AlB2-type ZrB<sub>2</sub>, -0.8% [1-100] uniaxial strain by SevenNet-l3i5 (machine-learned potential) => V/N 10.3 Å^3/atom [experiment: unstrained ZrB2 (P6/mmm): volume 10.18 Å³/atom (diffraction)]
CoCu<sub>4</sub>Sn (F-43m) by MS1 (remark: not the ground state; doubtful: the cell isn't fully relaxed) => V/N 13.1 Å^3/atom
MnCoNi<sub>10</sub> (C2/m) by MEAM (force field) => V/N 11.1 Å^3/atom
chalcopyrite CdGeP<sub>2</sub> (I-42d) by PBEsol => V/N 22.2 Å^3/atom [experiment: volume 22.15 Å³/atom (diffraction)]
In<sub>3</sub>BP<sub>2</sub>As<sub>2</sub> (Amm2) by CAM-B3LYP => V/N 23.1 Å^3/atom
A15 V3Sn (Pm-3n), +1% biaxial strain in the (001) plane by PBEsol => V/N 14.8 Å^3/atom [experiment: unstrained V3Sn (Pm-3n): volume 15.44 Å³/atom (diffraction)]
PbTe3 (P4/mmm) by PET-OMAD-S (machine-learned potential) => V/N 32.2 Å^3/atom
LuAl2Si2 (P-3m1), +0.8% biaxial strain in the (0001) plane by PBEsol+D3 => V/N 18.7 Å^3/atom
BaSr2CaO4 (Cmmm) by r²SCAN => V/N 17.2 Å^3/atom
ordered Cd<sub>0.25</sub>Zn<sub>0.75</sub>Se<sub>0.25</sub>Te<sub>0.75</sub> (Amm2), +1% (010) biaxial strain by LDA => V/N 27.7 Å^3/atom
α-PbO2-type SnO<sub>2</sub> (Pbcn), +2.4% (001) biaxial strain by rigid-ion Morse (force field) => V/N 12.2 Å^3/atom [experiment: unstrained SnO2 (P42/mnm): volume 11.91 Å³/atom (diffraction)]
ordered In<sub>0.4</sub>Ga<sub>0.6</sub>N (I-4m2) by TM => V/N 13.0 Å^3/atom
ordered Zr<sub>0.5</sub>Ti<sub>0.5</sub>NiCuIn (P-4m2) by r²SCAN => V/N 15.1 Å^3/atom
VCu<sub>3</sub> (Fm-3m) by optPBE-vdW => V/N 12.5 Å^3/atom
ScPtLi2 (P4/mmm), at 10 GPa by r²SCAN => V/N 14.9 Å^3/atom
Mg<sub>2</sub>YPd<sub>3</sub> (P4/mmm) by PET-MAD-S 1.6 (machine-learned potential) => V/N 17.8 Å^3/atom
GeSi<sub>2</sub> (P-3m1), 2 GPa by Tersoff (force field) => V/N 20.4 Å^3/atom
ReAl<sub>5</sub> (Amm2) by PBEsol => V/N 14.8 Å^3/atom
TiOsTe (F-43m) by PBEsol => V/N 18.9 Å^3/atom
PtSi (Pm-3m) by LAK => V/N 14.6 Å^3/atom [experiment: PtSi (Pnma): volume 14.79 Å³/atom (diffraction)]
KTaO3 (Cmmm) by BEEF-vdW => V/N 13.9 Å^3/atom [experiment: KTaO3 (Pm-3m): volume 12.69 Å³/atom (298 K, diffraction)]
InAl<sub>2</sub>B<sub>2</sub>As<sub>5</sub> (Imm2) by r²SCAN+SOC => V/N 19.7 Å^3/atom
CsYCdSe<sub>3</sub> (Cmcm) by r²SCAN50 => V/N 31.7 Å^3/atom [experiment: volume 30.91 Å³/atom (153 K, diffraction)]
paraelectric BaAl<sub>2</sub>O<sub>4</sub> by rigid-ion Morse (force field) => V/N 14.8 Å^3/atom [experiment: volume 14.82 Å³/atom (diffraction)]